Calculated properties

HScO₂ (space group #31)
functional: GW (G0W0@PBE)
calculated direct gap E_g,dir: 6.937 eV

AlSc₃N₄ (space group #6)
functional: HSE03
calculated direct gap E_g,dir: 2.592 eV

GeSSe, free-standing 2D crystal
functional: GGA-PBE
calculated direct gap E_g,dir: 0.720 eV

Zr₄HfO₁₀ (space group #87), +1.5% (001) biaxial strain
functional: GLLB-SC
calculated direct gap E_g,dir: 6.126 eV

yttrium bromide (space group #12)
functional: PBE+D3(BJ)
calculated direct gap E_g,dir: 3.647 eV

Ti₂YKO₆ (space group #38)
functional: HSEsol
calculated direct gap E_g,dir: 4.195 eV

B20 cobalt monosilicide (space group #198), +1% biaxial strain parallel to (001), zero out-of-plane strain
functional: PBEsol0
calculated direct gap E_g,dir: 0.797 eV

cubic double perovskite BYNO
functional: HSE06@PBE
calculated direct gap E_g,dir: 4.816 eV
observed: band gap = 3.8 eV (powder, diffuse reflectance)

AlInB₂N₄ (space group #6), +3% biaxial strain parallel to (010), zero out-of-plane strain
functional: r²SCAN
calculated direct gap E_g,dir: 0.676 eV

alpha-silicon nitride
functional: HSE
calculated direct gap E_g,dir: 6.160 eV
observed: optical gap = 5.6 eV (powder, diffuse reflectance edge)

MoSTe (space group #186)
functional: GW (G0W0@PBE)
calculated direct gap E_g,dir: 1.643 eV

InSbSe₃, free-standing 2D crystal
functional: GGA-PBE
calculated direct gap E_g,dir: 1.233 eV

ScSi₂TaO₈ (space group #119)
functional: GGA-PBEsol
calculated direct gap E_g,dir: 3.960 eV

Ti₃Cu₂TeP₆O₂₄ (space group #146), -1.5% (0001) biaxial strain
functional: PBE0+D3(BJ)
calculated direct gap E_g,dir: 2.901 eV

Sn₄S₅Se₃ (space group #6), Pm atomic arrangement with 54% mixed pairs
functional: r2SCAN+D3(BJ)
calculated direct gap E_g,dir: 1.091 eV
observed: SnS1.25Se0.75 (alloy, P-3m1): optical gap = 1.71 eV (300 K, piezoreflectance)

clinopyroxene magnesium metagermanate, under uniaxial strain of +4.5% in the [001] direction
functional: HSE06@PBE
calculated direct gap E_g,dir: 4.252 eV
observed: unstrained MgGeO3 (Pbca): optical gap = 5.68 eV (polycrystal, 295 K, diffuse reflectance)